{"formula": "CdInNO", "sg": "Pmc21", "xc": "TASK", "computed band gap [eV]": 0.0}
{"formula": "MgHgBe2Te4", "sg": "P3m1", "case": "on the lattice of CdHgBe2Te4", "xc": "evGW0@r2SCAN", "computed band gap [eV]": 1.8}
{"formula": "ZnLiRbS2", "sg": "C2/c", "xc": "r²SCAN", "computed band gap [eV]": 3.3}
{"formula": "ordered Mo0.75W0.25O3", "sg": "Cm", "case": "at 2 GPa", "xc": "DD-r2SCANH", "computed band gap [eV]": 2.9}
{"formula": "AlBiO3", "sg": "Cm", "case": "on the lattice of BiGaO3", "xc": "HSE06", "computed band gap [eV]": 3.6}
{"formula": "NiPtSe4", "sg": "C2/m", "case": "on the lattice of PtNiS4", "xc": "HSE06+D3(BJ)", "computed band gap [eV]": 0.0}
{"formula": "Mg2CaH6", "sg": "P4/mmm", "case": "+2.4% biaxial strain in the (110) plane, other dimensions held", "xc": "DD-RSH-CAM", "computed band gap [eV]": 4.6}
{"formula": "PtPd5", "sg": "P4/mmm", "case": "on the lattice of Pd5Ni", "xc": "HISS", "computed band gap [eV]": 0.0}
{"formula": "Al2TeSe4", "sg": "I4/m", "case": "-3% uniaxial strain along [110], other dimensions held", "xc": "evGW0@r2SCAN", "computed band gap [eV]": 2.7}
{"formula": "rhombohedral perovskite NbKO3", "case": "+1.5% uniaxial strain along [1-100], other dimensions held", "xc": "HSEsol", "computed band gap [eV]": 3.6}
{"formula": "NbHf3Ta4C4", "sg": "P1", "xc": "r²SCAN", "computed band gap [eV]": 0.0}
{"formula": "ZnBeSeTe", "sg": "R3m", "xc": "r²SCAN", "computed band gap [eV]": 1.9}
{"formula": "ZnSiAs2", "sg": "R3m", "case": "at 3 GPa", "observed": "ZnSiAs2 (I-42d) at ambient pressure: band gap = 1.7 eV", "xc": "HSE06", "computed band gap [eV]": 0.0}
{"formula": "SnPb5Se3Te3", "sg": "P3m1", "xc": "HSE06", "computed band gap [eV]": 0.8}
{"formula": "Ga2InAlAs3Sb", "sg": "Amm2", "case": "+1.5% biaxial strain in the (001) plane", "xc": "HSE06", "computed band gap [eV]": 0.3}
{"formula": "AlBSb2", "sg": "Pmn21", "xc": "mTASK", "computed band gap [eV]": 0.5}